compound	space group	system	theory	remark	result	experiment
Hf₃S₂Se₈V₂	P3m1, #156	uniaxial strain ε = +1.6% along [11̄00]	PBE+D3(BJ)	-	net magnetic moment μ 0.1 Bohr magnetons per atom	-
WAsBr	P3m1	-	optB86b-vdW	-	computed bandgap 0.0 eV	-
AlCl₂CrO₂	Pmm2, #25	-	SCAN	doubtful	me* 1.71 mₑ	-
Ba2PdO3	Immm	+1.5% biaxial strain in the (001) plane	MACE-MPA-0 (machine-learned potential)	-	strain-induced change in total energy 3.215 meV per atom; mean in-plane stress σ∥ (positive = tensile) 1.827 GPa	-
Rh	-	-	DFT-LDA	-	compression modulus 321 GPa	bulk modulus 282 GPa (fcc)
CoGa₅Ti	P4/mmm, #123	-	DFT (PBE)	-	formation enthalpy -0.3 eV atom⁻¹	-
CsCl-type AuGd	-	-	DFT (PBEsol)	-	net magnetic moment μ 3.6 Bohr magnetons per atom	-
P₂PbSi	P3m1, #156	-	DFT-LDA	doubtful: the gap is so narrow that the bands may be crossed or inverted	computed bandgap 0.1 eV	-
Sr6N2BiSb	Fm-3m	-	r2SCAN meta-GGA	-	νH 0.174; longitudinal acoustic velocity (polycrystalline average) 4.467 km/s; polycrystalline shear wave velocity 2.807 km/s; Debye temperature from elastic constants 301.8 K	-
MgSO4	Cmcm	-2.25% uniaxial strain along [010], other dimensions held	r2SCAN meta-GGA	-	reciprocal of the direction-averaged inverse hole effective mass 2.034 mₑ; strain-induced change in total energy 3.110 meV per atom; uniaxial normal stress (compression negative) -3.396 GPa	-
ordered Hf₀.₂₅Zr₀.₇₅S₂	I4̄2m, #121	-	r2SCAN meta-GGA	-	atomic volume 21 Å³ per atom	-
cubic N₄Si₃	-	-	PBE0@PBE	-	computed bandgap 5.4 eV	band gap 4.8 eV (cubic spinel, powder, soft X-ray absorption and emission spectroscopy)
Sm2Co15Zn2	R-3m	-	DFT (PBE)	-	formation enthalpy -0.1 eV atom⁻¹	-
Pb3ZrTi2O9	P4/mmm	-	MACE-MPA-0 (machine-learned potential)	-	softest optical mode frequency at q = 0 (negative if unstable) -211.4 cm-1	-
ordered Si₀.₁₂₅Ge₀.₈₇₅	Amm2, #38	[100], [010] shear strain component = +1.2%	DFT-LDA	-	strain-induced change in total energy 0.420 meV per atom; τ 0.522 GPa	-
Cs₂Fe₂O₃	I2₁3, #199	-	r2SCAN meta-GGA	-	largest on-site spin moment 3.460 μ_B	-
hcp Ni	P6₃/mmc, #194	-	DFT (PBEsol)	-	DOS within ~0.2 eV of EF 1.967 states/eV per atom; spin polarization P close to the Fermi level -82.60 %; largest on-site spin moment 0.665 μ_B; energy relative to the face-centred cubic (fcc) structure 29.62 meV per atom	Ni (Fm-3m): ordered moment 0.6 μB (for Ni, reduced to saturation at 0 K)
Li3Zn2SbO6	C2/m	-	r2SCAN meta-GGA	doubtful: it includes the strain energy of another functional's geometry	formation enthalpy -1.9 eV atom⁻¹	-
tetragonal Si₂W	-	-3.6% (001) biaxial strain	PET-MAD-S 1.6 (machine-learned potential)	-	softest optical mode frequency at q = 0 (negative if unstable) 324.8 cm-1	-
AlGaHfMoO8	Cm	+2.4% biaxial strain in the (010) plane, other dimensions held	GLLB-SC	doubtful	reciprocal of the direction-averaged inverse hole effective mass 7.383 mₑ	-
AgCrSe₂	R3m, #160	under biaxial strain of +1% in the (0001) plane, other dimensions fixed	PBE+U	-	largest on-site spin moment 3.423 μ_B; strain-induced change in total energy 1.568 meV per atom; mean in-plane stress σ∥ (positive = tensile) 1.151 GPa	unstrained AgCrSe2 (layered R3m, ordered Ag): ordered moment 2.58 μB (for Cr, 1.5 K, neutron powder diffraction)
ordered PbTe₀.₅S₀.₅	P4/mmm, #123	-	DFT-LDA	-	atomic volume 29 Å³ per atom	-
AgCo₂Ta	P4/mmm, #123	-	DFT (PBE)	-	computed bandgap 0.0 eV	-
Al₂As₃Ga₂P	P4̄m2, #115	+1% (001) biaxial strain	DFT (PBEsol)	-	reciprocal of the direction-averaged inverse hole effective mass 0.205 mₑ; strain-induced change in total energy 1.569 meV per atom; mean in-plane stress σ∥ (positive = tensile) 1.123 GPa	-